First-principles data

r²SCAN gives YLuNbAsO8 (I-4m2) a mean atomic volume of 13.6 A^3/atom.
DFT-LDA predicts that AlB3N4 (P-43m) (uniaxial [111] strain of -3%) has a mean atomic volume of 6.7 A^3/atom.
GGA-PBEsol predicts that InGa4Sb2P3 (Cm) has a mean atomic volume of 24.2 A^3/atom.
r2SCAN+D3(BJ) gives Pb2CdI6 (P-31m) (at 3 GPa) a mean atomic volume of 35.9 A^3/atom.
HSE predicts that YRh2NiB (P4/mmm) (uniaxial [100] strain of +1%) has a mean atomic volume of 13.8 A^3/atom.
Measurements on MoO3 (Pnma) find a volume of 12.69 Å³/atom (diffraction). r²SCAN predicts that MoO3 (molybdenum trioxide) (P-42_1m) has a mean atomic volume of 14.2 A^3/atom.
DFT-LDA gives Mg6Ir2Au (P-3m1) a mean atomic volume of 16.3 A^3/atom.
SG4 gives Na4Br3I (Pm-3m) a mean atomic volume of 28.3 A^3/atom.
rVV10 gives YInSe2 (R3m) a mean atomic volume of 29.3 A^3/atom.
optB86b-vdW gives Cs2SnPbSb2 (Pm) a mean atomic volume of 41.6 A^3/atom.
r²SCAN gives Sn3SiGe3C3 (Cm) a mean atomic volume of 17.6 A^3/atom.
DFT-LDA predicts that HgZn2Se3 (C2) has a mean atomic volume of 21.2 A^3/atom.